Computed values

MACE-MPA-0 (machine-learned potential) run on trigonal SrMg2FeH8 [P-3m1, #164] finished: V/N = 10 A^3/atom
r²SCAN run on rhombohedral CdAl2SO3 [R-3m, #166] finished: V/N = 12 A^3/atom
PBE+U run on tetragonal H4Pb2CuO4BrCl [P4mm, #99] finished: V/N = 16 A^3/atom
r²SCAN run on aluminum antimonide (AlSb) finished: V/N = 30 A^3/atom; vs measured: volume = 28.86 Å³/atom (diffraction)
GGA-PBEsol run on triclinic In4Ga2As3P3 [P1, #1] (remark: doubtful: it relaxed to a cell whose proportions differ from the given one's by over 8%) finished: V/N = 25 A^3/atom
SevenNet-l3i5 (machine-learned potential) run on In2GaAs3 [P3m1] finished: V/N = 28 A^3/atom
rev-vdW-DF2 run on tetragonal PbSnO2 [P4mm, #99] finished: V/N = 19 A^3/atom
GGA-PBE run on hexagonal zinc sulfide finished: V/N = 20 A^3/atom; vs measured: volume = 19.81 Å³/atom (diffraction)
GGA-PBEsol run on orthorhombic Mg6SiSn2 [Immm, #71] finished: V/N = 24 A^3/atom
GGA-PBEsol run on orthorhombic ordered GaP0.75As0.25 [Amm2, #38] finished: V/N = 21 A^3/atom
GGA-PBE run on triclinic Al5AsP2Sb2 [P1, #1] finished: V/N = 25 A^3/atom
GGA-PBE run on tetragonal HfZrSi2O8 [I-4, #82] finished: V/N = 10 A^3/atom
GGA-PBEsol run on tetragonal H4Pb2CuO4Br2 [P4mm, #99] finished: V/N = 15 A^3/atom
PET-OMAD-S (machine-learned potential) run on monoclinic GaB3N2P2 [Cm, #8] finished: V/N = 11 A^3/atom
MACE-MPA-0 (machine-learned potential) run on tetragonal NaTaO3 [P4/mbm] finished: V/N = 12 A^3/atom; vs measured: NaTaO3 (Pnma): volume = 12.54 Å³/atom (diffraction)
GGA-PBEsol run on orthorhombic Pb2ZrSnO6 [Pmm2, #25] finished: V/N = 14 A^3/atom
PBEsol+D3(BJ) run on cubic ordered Zn0.25Cd0.75S [P-43m, #215] finished: V/N = 23 A^3/atom
MACE-MPA-0 (machine-learned potential) run on tetragonal Mn2NiCuSb2 [P-4m2, #115] finished: V/N = 18 A^3/atom
GGA-PBE run on In3Al3P3Sb2As [P31m] finished: V/N = 27 A^3/atom
SevenNet-0 (machine-learned potential) run on orthorhombic Fe2Co [Fmmm, #69] finished: V/N = 11 A^3/atom
GGA-PBE run on tetragonal ordered Sc0.5Al0.5N [P4/mmm, #123] finished: V/N = 10 A^3/atom
MACE-MPA-0+D3(BJ) (machine-learned potential) run on orthorhombic yttrium chromite (remark: not the ground state) finished: V/N = 11 A^3/atom
MACE-MPA-0 (machine-learned potential) run on tetragonal Ba2ZrSnO6 [P4/mmm, #123] finished: V/N = 15 A^3/atom
PBEsol+D3(BJ) run on Hg4Te3S [P-43m] finished: V/N = 31 A^3/atom
GGA-PBEsol run on Hf3ZrMn8 [P3m1] finished: V/N = 14 A^3/atom
MACE-MPA-0 (machine-learned potential) run on orthorhombic palladium monogermanide finished: V/N = 16 A^3/atom; vs measured: volume = 15.75 Å³/atom (diffraction)
MACE-MPA-0 (machine-learned potential) run on Ni2Cu3 [Immm] finished: V/N = 12 A^3/atom
r²SCAN run on trigonal magnesium silicon nitride (MgSiN2) [P3m1, #156] finished: V/N = 11 A^3/atom
MACE-MPA-0 (machine-learned potential) run on tetragonal Cs2RbTaO8 [I-42m, #121] finished: V/N = 20 A^3/atom
PET-MAD-S 1.6 (machine-learned potential) run on trigonal CuSi2P3 [P3m1, #156] finished: V/N = 18 A^3/atom
r²SCAN run on trigonal SnGe2Si9 [P31m, #157] finished: V/N = 22 A^3/atom
LDA run on cubic K2PtBr6 [Fm-3m] finished: V/N = 27 A^3/atom; vs measured: volume = 30.80 Å³/atom (diffraction)